Measurements on SiC (3C, F-43m) find a smallest direct gap of 6.0 eV (298 K). GFN1-xTB (tight binding) gives SiC (carborundum) (space group P6_3/mmc) a calculated minimum vertical band gap of 4.147 eV. PBE gives NaBiTi2O6 (BNT) (space group P4mm) (remark: doubtful: it relaxed to a cell whose proportions differ from the given one's by over 8%) a harmonic average of the effective mass of holes over crystal directions of 1.534 mₑ and a total-energy difference E − E_P4/mmm of -57.63 meV per atom. PBEsol predicts that CoAgIn5Sn (space group P4mm) (under an applied pressure of 1.5 GPa) has an atomic volume of 21 Å³ per atom. PBEsol predicts that WVSi4 (space group P4/mmm) has an average DOS within approximately ±0.2 eV of the Fermi level of 0.311 states/eV per atom, a direction-averaged Drude plasma frequency of 3.515 eV, a Drude plasma frequency for light polarized in the basal plane of 3.908 eV, an intraband plasma frequency ω_p (E ∥ c) of 2.555 eV, a ρ_0λ averaged over transport directions of 19.07 10⁻¹⁶ Ω m² and a ρ_0λ within the basal plane of 15.91 10⁻¹⁶ Ω m². PBEsol gives Ag2CuSn (space group Pm) an average DOS within approximately ±0.2 eV of the Fermi level of 0.285 states/eV per atom. PET-OMAD-S (machine-learned potential) predicts that TaW3Ag (space group Cm) (under uniaxial strain of +2% in the [001] direction) has an energy relative to the unstrained structure of 5.639 meV per atom and an axial stress under uniaxial loading (tensile positive) of 5.488 GPa. MACE-MPA-0+D3(BJ) (machine-learned potential) predicts that CdAl2SiO6 (space group P-3m1) has a c44 of 41.14 GPa. GFN1-xTB (tight binding) gives Mo3SnS8 (space group P-6m2) (remark: doubtful: it relaxed to a cell whose proportions differ from the given one's by over 8%) an atomic volume of 18 Å³ per atom. PBE predicts that Ca3Co3In (space group Pm) has a total magnetic moment per atom of 0.3 μ_B/atom. r2SCAN gives NbTi2Si2Ge (space group P2/m) (+4.5% biaxial (001) strain at constant perpendicular cell length) a mean nearest-neighbour distance of 2.658 Å, a minimum distance from Si to its nearest neighbors of 2.634 Å and a largest Si–ligand distance in the first coordination shell of 3.214 Å. PBE gives Mn2IrCu (space group Pmmm) (-2.4% uniaxial strain along [100]) a total magnetic moment per atom of 0.0 μ_B/atom. PET-MAD-S 1.6+D3(BJ) (machine-learned potential) gives YGa2N3 (space group P-3m1) (remark: without LO-TO splitting) a highest Γ-point phonon frequency of 673 cm^-1. r2SCAN gives Sr2BiTaO6 (space group Pmm2) (remark: without LO-TO splitting) a highest Γ-point phonon frequency of 787 cm^-1. mBJ predicts that ScGa2AlN4 (space group Pm) has a calculated bandgap of 3.6 eV. PBEsol gives GeSi4C5 (space group P3m1) (+0.5% biaxial strain in the (0001) plane) an atomic volume of 11 Å³ per atom. PBE predicts that ordered Si0.5Sn0.5 (space group Pmma) has a Debye temperature from elastic wave velocities of 300.2 K. Experiment gives ZrOS (P213) a volume of 15.40 Å³/atom (diffraction). PET-OMAD-S+D3(BJ) (machine-learned potential) gives ZrOS (zirconium oxide sulfide) (space group P-4m2) (remark: doubtful: it relaxed to a cell whose proportions differ from the given one's by over 8%) an atomic volume of 17 Å³ per atom. PET-OMat-S (machine-learned potential) predicts that ordered Ta0.5Nb0.5O2 (space group Cmmm) has a G_H of 95.10 GPa, an isotropic Young's modulus in the Voigt–Reuss–Hill (VRH) scheme of 251.0 GPa, a ν_H of 0.320, a polycrystalline P-wave velocity of 6.831 km s⁻¹, a polycrystalline transverse sound velocity of 3.518 km s⁻¹ and a Debye temperature from elastic wave velocities of 509.9 K. r2SCAN gives VWC (space group Pmn2_1) (under uniaxial strain of +1.6% in the [100] direction) an average DOS within approximately ±0.2 eV of the Fermi level of 0.508 states/eV per atom. PET-OMAD-S (machine-learned potential) gives VMoN2 (space group R-3m) a min. optical phonon freq. at Γ (imag. as negative) of 94.94 cm^-1. PBE gives Ag2Cu2Al (space group Immm) (+1.2% (100) biaxial strain) a calculated bandgap of 0.0 eV. Experimentally, Ni3Fe (Pm-3m) has a saturation moment per atom of 1.2 μB (Cu3Au type, 0 K, ordered state). PBE gives awaruite (Ni3Fe) a total magnetic moment per atom of 1.2 μ_B/atom. PBEsol gives RuCo (space group R-3m) (+3.38% [11-20]/[0001] shear strain) (remark: not the ground state) an average DOS within approximately ±0.2 eV of the Fermi level of 1.379 states/eV per atom, an average Fermi velocity of 4.051 10⁵ m/s, a spin polarisation near the Fermi level of -8.04 %, a largest atomic spin magnetic moment of 0.928 μB, an energy relative to the unstrained structure of 6.419 meV per atom and a shear stress τ of 5.095 GPa. rVV10 gives SnO (space group Pmn21) a min. optical phonon freq. at Γ (imag. as negative) of 93.07 cm^-1.